Simulation summary

(H₃O)CoBr₃ (R3c, no. 161), element: Co by PBEsol+U+V (U and V by linear response) -> highest PBEsol+U+V on-site magnetic moment 2.67 μ_B
LiAlSeBr2 (Cc) by DFT-r2SCAN -> ΔE_f -1.36 eV per atom
(H3O)VBr3 (P63) by r²SCAN+U -> calculated minimum direct band gap 3.24 eV
SrLaCoO₄ (C2/m, no. 12), double counting: following, kelvin: 600 by PBEsol+DMFT at 600 K, paramagnetic (remark: probably too wide) -> DMFT bandgap E_g in the PM phase 1.2 eV
Cs2TlSbF6 (Fm-3m) by DFT-HSE06 -> calculated band-gap energy 3.22 eV
beryllium orthosilicate (Be₂SiO₄) (I-4, no. 82) by DFT-r2SCAN -> incompressibility 159 GPa [lab value: Be2SiO4 (R-3): bulk modulus 212.8 GPa (isotropic average of measured elastic constants)]
NaMgI₃ (R-3, no. 148) by DFT-r2SCAN -> ΔE_f -1.30 eV per atom
Sr3BiI3 (Pm-3m) by DFT-PBE -> crystal density 4.59 g/cm^3, energy relative to the most stable decomposition products -34 meV per atom, cohesive energy per atom 3.08 eV per atom
BeBrCl (Cmc2₁, no. 36) by HSE06+D3 -> ΔE_f -1.34 eV per atom
BaRh2Ge2 (I4/mmm) by DFT-PBE -> crystal density 7.51 g/cm^3, energy relative to the most stable decomposition products -160 meV per atom, cohesive energy per atom 4.91 eV per atom, total DOS at the Fermi energy 0.25 per eV per atom
SrB3PO8 (P212121) by G0W0@r²SCAN, before the exciton -> calculated fundamental gap from G0W0 without electron–hole interaction 9.33 eV
YInF₆ (Amm2, no. 38) by DFT-r2SCAN -> calculated minimum direct band gap 4.98 eV
N2S3Cl2 (P21) by PBE+D3 -> crystal density 2.10 g/cm^3
LiMgZnVO₄ (P4₁, no. 76) by r²SCAN+U -> volume 9.2 Å³ per atom
ThI₃Cl (P4₁, no. 76) by r²SCAN+rVV10 -> magnetization M 0.00 μB/atom
zirconium(IV) oxide (ZrO₂) (P4/n, no. 85) by DFT-r2SCAN -> ΔE_f -3.69 eV per atom [lab value: ZrO2 (monoclinic, P21/c): formation enthalpy -1100.6 kJ/mol (298 K)]
Ti₂NiBe₃ (R-3m, no. 166) by DFT-r2SCAN -> ΔE_f -0.32 eV per atom
K₄Cu₃O₄ (Immm, no. 71) by DFT-r2SCAN -> magnetization M 0.00 μB/atom
Li₇Co₃O₈(O₂) (C2/m, no. 12) by r²SCAN+U -> volume 8.0 Å³ per atom
La₂Ta₁₇ (I4/mmm, no. 139) by DFT-r2SCAN -> magnetization M 0.03 μB/atom
LiCoF6 (R-3) by r²SCAN+U -> max. atomic moment 1.51 μ_B, magnetization 0.00 T, ferromagnetic stabilization energy relative to the lowest competing magnetic order -1 meV per magnetic atom
ordered Cs₀.₅Li₀.₅Te (I4/mcm, no. 140) by DFT-r2SCAN -> magnetization M 0.00 μB/atom
RbKAuSb (Pmmn, no. 59) by DFT-HSE06 -> calculated band-gap energy 1.54 eV
SmHS (P63/mmc) by DFT-r2SCAN -> volume 16.3 Å³ per atom